DFT results

PBEsol predicts that Sn3SSeTe [I4mm, no. 107] ((100) plane strained biaxially by +2%, remaining dimensions unchanged) has an energy difference ΔE with respect to the unstrained lattice of 5.741 meV atom⁻¹ and a direction-averaged in-plane stress σip (positive for tension) of 1.643 GPa.
PBE gives ZnMgF4 [P-421m, no. 113] a calculated band gap Eg of 4.7 eV.
PBEsol predicts that TiSi5C6 [P3m1, no. 156] (+1% uniaxial deformation along [11-20]) has a mean lateral strain ε_lat of -0.185 %.
LDA gives Zn2MgO3 [P3m1, no. 156] (-0.75% biaxial strain parallel to (10-10)) a CBM effective mass of 0.24 m_0.
LDA predicts that SnTi2PbO6 [Fm-3m, no. 225] (remark: doubtful) has a CBM effective mass of 0.64 m_0.
LDA gives GaScN2 [Cm, no. 8] (-1.5% biaxial strain parallel to (001)) a CBM effective mass of 0.71 m_0.
mBJ gives Mg2ScGa3O8 [R-3m] a CBM effective mass of 0.44 m_0.
HSE06 gives ScInCu2O4 [P-3m1, no. 164] a calculated band gap Eg of 2.0 eV.
optB88-vdW gives SnTl2GeCl6 [P4/mmm, no. 123] (pressure: 8 GPa) a calculated band gap Eg of 0.0 eV.
LDA (VWN) predicts that GaInP2 [R3m, no. 160] (constrained to the InGaAs2 lattice) has a calculated band gap Eg of 0.0 eV. As measured, unstrained GaInP2 (CuPt-ordered, R3m) has a band gap of 1.8 eV (298 K, spontaneously ordered sample, approximate value).
PBE gives CePbSc2O6 [R32] a cell volume per atom of 14 Å^3/atom.
PBE+D3(BJ) gives NaSb [F-43m, no. 216] a cell volume per atom of 40 Å^3/atom. As measured, NaSb (P21/c) has a volume of 29.80 Å³/atom (diffraction).
AM05 gives PtCoRu2Si8 [R-3m, no. 166] (remark: doubtful: it includes the strain energy of another functional's geometry) an enthalpy of formation of -0.4 eV/atom.
rSCAN predicts that Cd2SSe [P3m1] (+0.5% biaxial strain in the (0001) plane) has a calculated Eg (direct) of 1.075 eV.
PBEsol gives ZnBe3O3S [Pm, no. 6] (remark: doubtful) a harmonic average of the effective mass of holes over crystal directions of 0.579 m_0.
r2SCAN gives Co9WTaTi [P3m1, no. 156] (+1.2% uniaxial deformation along [0001]) a cell volume per atom of 11 Å^3/atom.
LDA+U gives InCr2LiF8 [I422, no. 97] (+1.2% biaxial strain parallel to (001)) a calculated band gap Eg of 1.5 eV.
PBEsol gives Hf2TiC2N [P3m1, no. 156] an enthalpy of formation of -1.3 eV/atom.
MS2 gives SiGe [P-6m2, no. 187] (-1.5% biaxial strain parallel to (10-10)) an energy difference ΔE with respect to the unstrained lattice of 6.339 meV atom⁻¹ and a direction-averaged in-plane stress σip (positive for tension) of -3.243 GPa.
LDA predicts that GeBi2Ga2Te7 [P3m1] has a cell volume per atom of 28 Å^3/atom.
HSE06 predicts that GeSiN2O [Cm, no. 8] has a calculated band gap Eg of 5.2 eV.
LAK predicts that MoTiNb2O8 [Pmmm, no. 47] has a net spin moment of 0.2 μB/atom.
PBE gives Pr5Co19B6 [P6/mmm] an enthalpy of formation of -0.2 eV/atom.
GLLB-SC predicts that InGa3O6 [Cm] (-2% uniaxial strain along [100]) (remark: doubtful) has a harmonic average of the effective mass of holes over crystal directions of 3.906 m_0.